## HfZrAg (space group I4mm)
r2SCAN results
a: 3.234 Å
c: 11.98 Å
crystal density: 10.01 g/cc
mean nearest-neighbor separation: 2.999 Å

## orthorhombic GeGa2O4 (space group Ama2), -2% equibiaxial strain in (010)
PBEsol results
static εr: 11.4

## tetragonal Cs2Na2OIBr (space group I4mm)
PBEsol results
volume: 31.9 Å3/atom

## hexagonal Ca3BSbO3 (space group P63/mmc)
HSE06 results
theoretical energy gap: 2.90 eV

## orthorhombic KBa2BiO5 (space group Immm), -1% equibiaxial strain in (010)
HSE06 results
theoretical energy gap: 3.03 eV

## monoclinic LaAlTe2 (space group Pm), uniaxial [001] strain of -3.6%, laterally clamped
r2SCAN results
total energy per atom referenced to zero strain: 14.07 meV per atom
tension-positive uniaxial stress: -4.435 GPa

## SeO3 (space group P6322)
HSE06 results
theoretical energy gap: 0.33 eV

## trigonal VTaCSe2 (space group P3m1)
rev-vdW-DF2 results
E_form: -0.76 eV/atom

## monoclinic MoSSe (space group P21/m), lattice fixed to that of SnSSe
r²SCAN+rVV10 results
magnetic moment: 0.67 μB/atom

## trigonal Co5Pd (space group P-3m1)
CHGNet 0.3.0 (machine-learned potential) results
volume: 11.9 Å3/atom

## cubic Co4N (space group Pm-3m), uniaxially strained by -2% along [111]
r2SCAN results
lowest zone-center optical phonon frequency (negative if imaginary): 126.3 cm⁻¹

## otavite (CdCO3) (space group R-3c), at p = 6 GPa
LDA results
volume: 10.4 Å3/atom
lab value: CdCO3 (R-3c) at ambient pressure: volume = 11.39 Å³/atom (diffraction)

## CuSn4 (space group Ccce), +2% uniaxial strain along [010], other dimensions held
PBEsol results
remark: without LO-TO splitting
highest phonon wavenumber at q = 0 (without LO–TO splitting): 151 cm⁻¹

## orthorhombic Sr2Au3Ga (space group Pmm2)
r2SCAN results
bulk modulus B: 56 GPa

## Rb2Na2TiTe4 (space group C222)
r2SCAN results
E_form: -1.10 eV/atom

## VO (space group R-3m)
rev-vdW-DF2 results
remark: without LO-TO splitting
highest phonon wavenumber at q = 0 (without LO–TO splitting): 420 cm⁻¹

## Hf2ZrC3 (space group I4/mmm)
PET-OMAD-S (machine-learned potential) results
volume: 12.4 Å3/atom

## rhombohedral CsBrCl2 (space group R-3m)
LDA results
remark: without LO-TO splitting
highest phonon wavenumber at q = 0 (without LO–TO splitting): 282 cm⁻¹

## tetragonal BaMgPt2Zn (space group I-4m2)
PBEsol results
electrical resistivity at 300 K: 18.4 μΩ-cm

## orthorhombic ordered Rb0.75K0.25I (space group Cmmm)
r²SCAN+D3(BJ)-ATM results
lowest zone-center optical phonon frequency (negative if imaginary): 25.17 cm⁻¹
average electronic part of the relative permittivity: 2.700
direction-averaged n(0): 1.643

## rhombohedral Ba2IrCu (space group R3m), at p = 2 GPa
r2SCAN results
volume: 32.5 Å3/atom

## tetragonal Li2MgSnSe4 (space group I-4)
r2SCAN results
effective mass of electrons: 0.35 m₀

## W3Rh5 (space group Amm2), at 6 GPa
optB88-vdW results
density of states N(E) averaged over approximately EF ± 0.2 eV: 0.779 states/eV per atom

## orthorhombic BaCaNi2Ru2Ge4 (space group C222)
LDA results
volume: 17.8 Å3/atom

## Fe5Ga (space group C2/m), +2.4% uniaxial strain along [010], other dimensions held
LDA results
magnetic moment: 1.90 μB/atom

## cubic ordered Hg0.25Mg0.75Se (space group P-43m)
MACE-MPA-0 (machine-learned potential) results
volume: 28.1 Å3/atom

## trigonal MgLaNi2Bi2 (space group P-3m1)
r2SCAN results
crystal density: 8.962 g/cc
mean nearest-neighbor separation: 2.784 Å
a: 4.477 Å
c: 7.457 Å
mean distance d_avg of the 10 nearest atoms from the Bi site: 2.989 Å

## trigonal Sn2TiS3Se3 (space group P3m1)
r²SCAN+rVV10 results
a: 3.667 Å
c: 18.12 Å
crystal density: 4.865 g/cc
mean nearest-neighbor separation: 2.573 Å
shortest Sn–neighbor distance in the first coordination shell: 2.577 Å
maximum first-shell bond length around tin: 2.667 Å

## In3AlP3Sb (space group R3m), +3.38% shear strain between [0001] and [11-20]
r2SCAN results
lowest zone-center optical phonon frequency (negative if imaginary): 34.27 cm⁻¹

## orthorhombic Cs4Ag2CuAuTe4 (space group Imm2)
MACE-MPA-0 (machine-learned potential) results
bulk modulus B: 24 GPa

## thortveitite-type Cd2V2O7
M08-SO results
theoretical energy gap: 7.22 eV

## wolframite-type MgMoO4, -2.4% equibiaxial strain in (001)
HISS results
theoretical minimum direct band gap: 4.690 eV
lab value: unstrained MgMoO4 (C2/m): band gap = 4.97 eV (single crystal, optical absorption edge)